a hexagonal AgIn(11-20) slab (space group P-6m2) (7.9 Å thin film) was studied in PBEsol, where its surface energy equals 0.6 J m⁻². Within LDA, a trigonal Si3Ge2Sn(11-20) slab (space group P3m1) (6.0 Å slab, dangling bonds saturated with H) (remark: doubtful: it includes the strain energy of another functional's geometry) is found to have an excess energy per unit surface area vs. the bulk and free H2 molecules of 0.063 J m⁻². Within SevenNet-l3i5 (machine-learned potential), a neutral As vacancy defect in orthorhombic In2AlP2As (space group Imm2) (pure-element reservoirs, 30-atom supercell) is found to have a defect formation energy of 3.2 eV. GeLuScTiO6 (space group R3) was studied in RPBE, where its harmonic mean of the directional hole effective masses equals 4.175 m_e. Within HSE06@PBE, a wurtzite ZnO(10-10) slab (5.7 Å thin film) is found to have an electron affinity χ of 4.4 eV. As measured, it has an electron affinity of 4.6 eV ((10-10) face). Within PBE, the (11-20) surface of LaAgO2 (space group P63/mmc) (3.8 Å film) is found to have an E_vac − E_VBM of 4.7 eV. Within LDA, a film, in (001) orientation, of PbSe (approximately 9 Å thick, with Mg on the outermost Pb sites) is found to have a workfunction of 5.1 eV. Within PBEsol, a neutral Cd vacancy defect (site 1 of 2) in orthorhombic Cd3ZnS2Te2 (space group Cmm2) (pure-element reservoirs, 32-atom supercell) is found to have a defect formation energy of 2.3 eV. Within PBE, PbCdSSe (space group R3m) is found to have a calculated largest energy gap near the Fermi level of 0.651 eV and a calculated energy gap between occupied and unoccupied states of 0.651 eV. Within PBEsol, an orthorhombic TiCoCuAl(110) slab (space group Pmm2) (6.5 Å thin film) is found to have a workfunction of 4.5 eV. Within r2SCAN, Sn substituting for Si (next to 4 Co, 2 Ni and 2 Si) in CoNiSi2 (space group Pmc21) (1 in 16) is found to have a length of lattice vector a of 3.165 Å, a b lattice parameter of 5.802 Å, a unit-cell edge length c of 5.212 Å, a mean dopant-site bond length (CN = 8) of 2.556 Å and a per-atom volume change ΔV/V_0 of 2.400 %. Within r2SCAN, cubic Be4TiV (space group F-43m) (remark: doubtful: it includes the strain energy of another functional's geometry) is found to have a formation energy per atom of -0.3 eV atom⁻¹.